First-principles data

PBE+D3(BJ) predicts that In₆Te₂Se₃S (Cm) has a formation energy of -0.41 eV per atom.
PBE predicts that MnCuRbN₂ (P-4m2) (at 6 gigapascals) has a change in volume of -7.608 %.
PET-OMat-S (machine-learned potential) gives Zn6S5Se (P-4m2) a volume of 20.7 Å³ per atom.
PBEsol gives NaZnP (P4/nmm) a lattice constant a of 4.008 Å, a lattice constant c of 6.847 Å, a density of 3.604 g/cm³, a mean distance to the nearest neighbour of 2.637 Å, a shortest distance from P to its first shell of neighbours of 2.474 Å and a longest distance from P to its first shell of neighbours of 2.474 Å. When it is measured, a = 4.066 Å.
PBE0@PBE gives KBiO3 (R-3c) (remark: doubtful: the step to a band edge, which was taken from another method's bands, may not hold here) a theoretical smallest direct gap of 1.124 eV.
PBE gives trigonal Te (P3₁21) a bulk modulus of 22 GPa. When Te (P3121) is measured, the bulk modulus is 23 GPa (298 K, isothermal).
PBE gives TaWC (C2/m) a volume of 13.3 Å³ per atom.
PBEsol gives Ni₄CoFe₅ (P2/m) (+0.5% equibiaxial strain in (001)) a density of states within about 0.2 eV of the Fermi level of 0.793 states/eV per atom, a spin polarisation near the Fermi level of -33.53 %, a largest spin moment on one atom of 2.533 μB, an energy relative to the unstrained cell of 0.799 meV/atom and a mean in-plane stress, positive in tension of 2.195 GPa.
r2SCAN predicts that WHf₃Ge₃Si₅ (P2) has a volume of 15.8 Å³ per atom.
PBE gives MgZn2O3 (P-3m1) (at 3 GPa) a change in volume of -1.778 %.
PBE predicts that FeNiB2 (Amm2) has a lattice constant a of 2.995 Å, a lattice constant b of 2.924 Å, a lattice constant c of 7.354 Å, a density of 7.022 g/cm³ and a mean distance to the nearest neighbour of 1.964 Å.
PBEsol gives MoNbO₅ (Amm2) (uniaxially strained by -1.5% along [001], zero transverse strain) a mean distance to the nearest neighbour of 1.894 Å, a shortest distance from Mo to its first shell of neighbours of 1.898 Å and a longest distance from Mo to its first shell of neighbours of 2.061 Å.